DFT results

Calculations on GeSi<sub>2</sub>O<sub>6</sub> [C222, #21] with HSE06 yield a calculated smallest direct gap of 6.593 eV. Calculations on Bi2Sb2Se3Te3 [Cm] (-2% uniaxial strain along [010]) with LDA (remark: doubtful: the gap is so narrow that the bands may be crossed or inverted) yield a calculated smallest direct gap of 0.095 eV. Calculations on NaAlH4 [I41/a] (-3% biaxial strain in the (001) plane) with r²SCAN yield a calculated smallest direct gap of 5.293 eV. With HSE06@PBE, we obtain for ordered Cd<sub>0.5</sub>Zn<sub>0.5</sub>F<sub>2</sub> [Cmmm, #65] a calculated smallest direct gap of 5.367 eV. Calculations on SiGe [P3m1] (+1.5% uniaxial strain along [0001], other dimensions held) with SCAN yield a calculated smallest direct gap of 0.772 eV. Calculations on zirconium diselenide [P-3m1, #164] with MS2 yield a calculated smallest direct gap of 1.173 eV. As measured, ZrSe2 (P-3m1) has a smallest direct gap of 1.61 eV. With GW (G0W0 from PBE), we obtain for ordered AlSb<sub>0.75</sub>P<sub>0.25</sub> [P-43m, #215] (+1% uniaxial strain parallel to [111]) a calculated smallest direct gap of 1.389 eV. Calculations on ScNbO4 [P-4m2] (at 16 GPa) with r²SCAN yield a calculated smallest direct gap of 2.713 eV. Experiment gives ScNbO4 (monoclinic wolframite-type, P2/c) at ambient pressure a band gap of 4.8 eV (powder, UV-vis diffuse reflectance). With HSE06, we obtain for zinc blende cadmium telluride [F-43m, #216] (+1.2% uniaxial strain parallel to [111]) a calculated smallest direct gap of 1.243 eV. In the lab, unstrained CdTe (zincblende, F-43m) shows a band gap of 1.56 eV (300 K). With HSE06, we obtain for HfZrTi<sub>2</sub>O<sub>8</sub> [C222, #21] a calculated smallest direct gap of 3.700 eV. With revPBE, we obtain for YScAl2N4 [P2/m] (-1.5% biaxial strain in the (001) plane) a calculated smallest direct gap of 0.549 eV. Calculations on MgHgZnS<sub>3</sub> [P3m1, #156] (under biaxial strain of -2.4% in the (0001) plane, other dimensions fixed) with HSE06 yield a calculated smallest direct gap of 2.073 eV. With HSE06@PBE, we obtain for tetragonal AlInGa6As8 [I-42m] (under uniaxial strain of -0.5% in the [100] direction) a calculated smallest direct gap of 1.461 eV. Calculations on ordered Ga<sub>0.5</sub>Al<sub>0.5</sub>As [P3m1, #156] with GW (G0W0 from PBE) yield a calculated smallest direct gap of 1.488 eV. With MS2, we obtain for NaGeN [P6<sub>3</sub>mc, #186] (same cell size and shape as AgGeN) a calculated smallest direct gap of 2.200 eV. Calculations on SnSiN<sub>2</sub>O [Cc, #9] with HSE06+D3(BJ)-ATM yield a calculated smallest direct gap of 3.896 eV. Calculations on K<sub>3</sub>TaNb<sub>2</sub>O<sub>9</sub> [Cmmm, #65] with HSE06@PBE yield a calculated smallest direct gap of 3.850 eV. Calculations on TaVO<sub>5</sub> [Pm, #6] with HSE06 yield a calculated smallest direct gap of 2.552 eV. Calculations on tetragonal PTO [P4mm, #99] with HSE06 yield a calculated smallest direct gap of 3.906 eV. Calculations on HfSnO<sub>4</sub> [P-4m2, #115] with r2SCAN+rVV10 yield a calculated smallest direct gap of 2.370 eV. Calculations on ordered In<sub>0.5</sub>Al<sub>0.5</sub>N [P3m1, #156] (under biaxial strain of +1% in the (0001) plane, other dimensions fixed) with revPBE yield a calculated smallest direct gap of 0.864 eV. Experimentally, In0.5Al0.5N (alloy, wurtzite, P63mc) has an optical gap of 2.56 eV (film, sputtered on sapphire, degenerate n-type 10^20-10^21 cm-3, Burstein-Moss shifted). Calculations on cubic perovskite BTO (pressure: 3 GPa) with HSE06 yield a calculated smallest direct gap of 3.180 eV. Experimentally, BaTiO3 (Pm-3m) at ambient pressure has a band gap of 3.41 eV (thermal gap from high-temperature equilibrium conductivity (above 600 C), conductivity minimum vs PO2). Calculations on Ge2N2O [Cmc21] (-3.6% biaxial strain in the (100) plane, other dimensions held) with HSE06@PBE yield a calculated smallest direct gap of 4.435 eV. Calculations on HfSn<sub>3</sub>S<sub>8</sub> [P-4m2, #115] (pressure: 4.5 GPa) with HSE03 yield a calculated smallest direct gap of 0.203 eV.